Calculated properties

ordered CdSe0.5Te0.5 (P3m1, #156), under biaxial strain of +1.5% in the (0001) plane by DFT (r2SCAN) => lowest Γ-point phonon frequency excluding acoustic modes (imaginary reported as negative) 31.37 cm⁻¹
zinc-blende ZnS (F-43m, #216) by PET-OMAD-S+D3(BJ) (machine-learned potential) => average volume per atom 19 Å³ per atom [experiment: volume = 19.78 Å³/atom (diffraction)]
Li2GeMoO6 (R-3, #148) by DFT (r2SCAN) => average volume per atom 9 Å³ per atom
ordered Al0.5In0.5N (P-4m2, #115), at the lattice parameters of AlGaN2 by DFT (r2SCAN) => harmonic mean of the directional hole effective masses 0.496 mₑ
cubic SnSrO3, at the lattice parameters of BaSnO3 by DFT-PBEsol => mean high-frequency relative permittivity 4.597, polarization-averaged long-wavelength refractive index 2.144, linear birefringence (e-ray index minus o-ray index) 0.000
rhombohedral BaTiO3 (R3m) by HSE03 => calculated Eg^dir 4.282 eV [experiment: BaTiO3 (tetragonal, P4mm): smallest direct gap = 3.13 eV (single crystal, 298 K, from k^2 extrapolation, optical absorption edge)]
rhombohedral perovskite NbKO3, +2% [0001] uniaxial strain, lateral dimensions fixed by DFT-PBEsol => calculated bandgap energy 2.5 eV
ordered CoCuAl0.5Ga0.5As (Pm, #6), under biaxial strain of +2.4% in the (100) plane by DFT-PBE => average volume per atom 14 Å³ per atom
TiSiO4 (Cmmm) by revPBE => lowest Γ-point phonon frequency excluding acoustic modes (imaginary reported as negative) -42.47 cm⁻¹
Ru4CSi3 (R3, #146) by r²SCAN+rVV10 => heat of formation -0.2 eV atom⁻¹
Hf3S5Se (P3m1) by PBE+D3(BJ) => bulk modulus B 39 GPa
B3 AlSb by PBEsol+D3(BJ) => calculated Eg^dir 1.761 eV [experiment: smallest direct gap = 2.22 eV (300 K, optical)]
Sr2RuSnO6 (C2/m) by DFT-PBEsol => net magnetic moment μ 0.2 μ_B/atom
CuCr2Se4 (Fd-3m), +0.8% uniaxial strain along [001] by DFT-PBEsol => net magnetic moment μ 0.7 μ_B/atom [experiment: unstrained CuCr2Se4 (Fd-3m): net moment = 0.719 μB/atom (give or take 0.13, at 4.2 K, by magnetisation measurement)]
Mo5WC6 (Amm2, #38) by DFT-PBEsol => average volume per atom 10 Å³ per atom
Hg3Pb3S2Se4 (P4mm, #99) by DFT-PBEsol (remark: doubtful: it includes the strain energy of another functional's geometry) => heat of formation -0.3 eV atom⁻¹
Ni2PdPtSi2 (P3m1, #156) by DFT (LDA) => heat of formation -0.5 eV atom⁻¹
corundum-type In2O3 by DFT-PBE => calculated Eg^dir 1.216 eV [experiment: In2O3 (cubic, Ia-3): band gap = 2.8 eV (direct)]
MnSc2GeTe5 (P3m1, #156) by LDA (VWN) => net magnetic moment μ 0.5 μ_B/atom
AgInAu4 (R3, #146) by LAK => density of states within about 0.2 eV of the Fermi energy 0.272 states/eV per atom
Nb3ReS4Se4 (P3m1) by r²SCAN+D3(BJ) => density of states within about 0.4 eV of the Fermi energy 0.639 states/eV per atom
ordered In0.625Ga0.375S (P3m1, #156) by r²SCAN+D3(BJ) => density 4.416 g/cm^3, average distance from each atom to its closest neighbor 2.452 Å, lattice constant a 3.753 Å, length of lattice vector c 32.05 Å, S-site bond length averaged over the 3 nearest neighbours 2.452 Å
ordered HgS0.5Se0.25Te0.25 (P3m1, #156), P3m1 atomic arrangement with 10% mixed pairs by DFT-PBE => average volume per atom 30 Å³ per atom
CdI2-type MgBr2 (P-3m1), +0.5% biaxial strain in the (0001) plane by PBE+D3(BJ) => energy relative to the unstrained structure 0.238 meV/atom, mean in-plane stress σ∥ (positive = tensile) 0.359 GPa
SiO2 (Pccn, #56), under biaxial strain of +1.6% in the (100) plane by Tersoff (force field) => energy relative to the unstrained structure 3.013 meV/atom, mean in-plane stress σ∥ (positive = tensile) 2.032 GPa
AlAg (P63/mmc, #194) by MS2 => density of states within about 0.2 eV of the Fermi energy 0.308 states/eV per atom, ⟨vF⟩ 8.933 10⁵ m/s
RuPbP2 (R3m, #160) by DFT-PBEsol => density of states within about 0.2 eV of the Fermi energy 0.670 states/eV per atom, ⟨vF⟩ 4.544 10⁵ m/s
cubic CsPbCl3 (Pm-3m) by DFT-PBEsol => electron band mass 0.25 mₑ
LiNbO3-type SnMnO3 by rigid-ion Morse (force field) => polycrystalline shear modulus in the Voigt-Reuss-Hill approximation 90.32 GPa, aggregate Young's modulus Y (VRH) 229.4 GPa, Poisson's ratio (Hill) 0.270, speed of sound (longitudinal, polycrystalline) 6.783 km/s, vt (polycrystal) 3.806 km/s, Debye temperature from elastic wave velocities 553.8 K
ordered In0.5Al0.5P0.5Sb0.5 (P3m1, #156), at the lattice parameters of InAlAsSb by DFT-PBEsol => average distance from each atom to its closest neighbor 2.532 Å, P-site bond length averaged over the 4 nearest neighbours 2.576 Å
wurtzite GaP by B3LYP => calculated Eg^dir 2.659 eV [experiment: GaP (P63mc): band gap = 2.19 eV (nanostructure, film, 10 K, photoluminescence excitation)]
SrCaRu2O6 (I-42m), -1.6% biaxial strain in the (001) plane by MACE-MPA-0 (machine-learned potential) => energy relative to the unstrained structure 3.330 meV/atom, mean in-plane stress σ∥ (positive = tensile) -2.821 GPa